[PET-MAD-S 1.6 (machine-learned potential)] In₆AsPS₄ (space group C2/m): Hill shear modulus = 26.90 GPa, Hill-averaged Young's modulus = 70.31 GPa, ν (Hill average) = 0.307, longitudinal wave velocity of the polycrystalline aggregate = 4.085 km s⁻¹, v_t (polycrystal) = 2.155 km s⁻¹, Debye temperature from elastic constants = 255.8 K
[DFT (r2SCAN)] Al₂GaScN₄ (space group P4̄2m), -4.5% uniaxial strain along [001]: strain-induced change in total energy = 9.229 meV atom⁻¹, uniaxial stress (+ tensile, − compressive) = -5.015 GPa
[hybrid DFT (HSE06)] MoTi₃ (space group Cmcm): calculated band gap = 0.00 eV
[WC] CMo2 (space group P-3m1), +0.75% biaxial strain in the (10-10) plane: calculated band gap = 0.00 eV [experimental value: unstrained CMo2 (phase not stated): band gap = 0 eV (a metal, no gap)]
[vdW-DF2] PtCaBaO₃ (space group C2/m): harmonic mean of the directional hole effective masses = 2.010 m₀
[DFT-PBEsol] TiNbHf₂N₄ (space group Pmm2): Debye temperature from elastic constants = 589.3 K
[optB88-vdW] PbSi₇C₈ (space group P4̄m2): electron band mass = 0.34 m₀
[PBE0] Ge5C3 (space group I-42m): calculated band gap = 1.61 eV
[DFT-PBEsol] InZr₂C (space group R3m): electrical resistivity at 300 K = 15.6 micro-ohm cm
[DFT (r2SCAN)] RbLiHgTe (space group F-43m): formation enthalpy = -0.70 eV atom⁻¹
[DFT-PBEsol] WGe₂ (space group I4/mmm), -0.5% uniaxial strain along [110] (remark: without LO-TO splitting): ω_max(Γ) = 269 cm⁻¹
[DFT (r2SCAN)] Ga₅AlN₆ (space group R3): v_t (polycrystal) = 4.524 km s⁻¹, Debye temperature from elastic constants = 667.8 K
[DFT-PBEsol] GeSn₆C (space group P3m1), +1.2% biaxial strain in the (0001) plane (remark: without LO-TO splitting): ω_max(Γ) = 508 cm⁻¹
[DFT-PBEsol] scheelite-type MoBaO₄: mean atomic volume = 16.4 Å^3/atom [experimental value: volume = 16.67 Å³/atom (298 K, diffraction)]
[DFT-PBEsol] Al₃BP₃Sb (space group Amm2): softest optical mode frequency at q = 0 (negative if unstable) = 80.92 cm⁻¹
[DFT-PBEsol] Ta₃ZnB₈ (space group P6/mmm), on the lattice of MgTa3B8: calculated band gap = 0.00 eV